{"compound": "BaMgBi2", "space_group": "I4/mmm", "method": "r²SCAN+rVV10", "heat of formation [eV per atom]": -0.82}
{"compound": "SrPd4Ga6", "space_group": "P-6m2", "system": "(20-21) surface", "method": "r2SCAN meta-GGA", "surface energy [J m-2]": 0.96}
{"compound": "Co3O2(BO3)", "space_group": "Pbam", "method": "r²SCAN+U", "largest site-resolved magnetic moment [Bohr magnetons]": 2.57, "Js [T]": 0.42, "energetic preference for ferromagnetism over the lowest-lying alternative ordering [meV per magnetic atom]": -18, "experimental value": "ordered moment 3.8 μB (for Co, the largest of four cobalt sites, at a low temperature, by neutron diffraction)"}
{"compound": "BiAsTe3", "space_group": "P21/m", "method": "strained cells' levels (r²SCAN, without spin-orbit coupling)", "deformation potential constant E1 for electrons [eV]": 1.6}
{"compound": "Fe12As5", "space_group": "R32", "method": "r²SCAN+rVV10", "remark": "the magnetic order is undecided", "net magnetic moment μ [Bohr magnetons per atom]": 1.68}
{"compound": "KSbB2O6", "space_group": "Cc", "method": "at 0 K, r²SCAN", "largest component of the clamped Pockels tensor [pm/V]": 0.98, "maximum clamped EO figure of merit n³r/εr (εr in the field direction) [pm/V]": 0.60, "n³r^S in the optimum orientation [pm/V]": 4.4}
{"compound": "ScTi4N5", "space_group": "C2/m", "method": "r2SCAN meta-GGA", "r2SCAN resistivity of a square wire of width 8 nm at room temperature [micro-ohm cm]": 30.5}
{"compound": "BaCu(CO3)F2", "space_group": "Pbcm", "method": "r2SCAN meta-GGA", "first peak position above the first inflection point [eV]": 2.2}
{"compound": "AgGaTeSe", "space_group": "Cc", "method": "r²SCAN+rVV10", "cell volume per atom [A^3/atom]": 27.2}
{"compound": "Ca3AlSb3", "space_group": "Pnma", "method": "r²SCAN+rVV10", "vertical energy gap from the conduction band edge to the next band up [eV]": 0.23, "minimum energy spacing between the highest and second-highest valence bands near the band edge [eV]": 0.00, "smallest principal effective mass of holes [m_e]": 0.34, "mh* along the heaviest direction [m_e]": 0.65, "abs(Ev↑ − Ev↓) [eV]": 0.00, "vertical energy spacing from the valence band edge to the next band below [eV]": 0.01}
{"compound": "alpha-BaAlF5", "method": "r2SCAN meta-GGA", "cell volume per atom [A^3/atom]": 13.4, "experimental value": "volume 13.55 Å³/atom (diffraction)"}
{"compound": "Li5CuAl2", "space_group": "R3m", "system": "spin-orbit: if heavy", "method": "r²SCAN with the coupling to phonons", "γ (r2SCAN, with SOC correction if any) [mJ/(mol K²)]": 10.28}
{"compound": "Ba2TeO5", "space_group": "Pnma", "method": "HSE06 hybrid DFT", "calculated energy band gap [eV]": 3.74}
{"compound": "Y2NiGe6", "space_group": "Amm2", "method": "r²SCAN, from the optical spectrum", "Drude plasma frequency [eV]": 4.09}
{"compound": "D022 NbGa3", "method": "vdW-DF-cx", "cell volume per atom [A^3/atom]": 15.6, "experimental value": "volume 15.69 Å³/atom (diffraction)"}
{"compound": "SmMn6Sn4Ge2", "space_group": "P6/mmm", "system": "j: 0.6, double counting: fixed, bands: r2scan, kelvin: 600", "method": "r²SCAN+DMFT at 600 K with J = 0.6 eV and a fixed double counting, paramagnetic, with an assumed rate for phonons", "DMFT resistivity in the paramagnetic state at 600 K [micro-ohm cm]": 220, "DMFT thermopower in the paramagnetic state at 600 K [μV K⁻¹]": -6}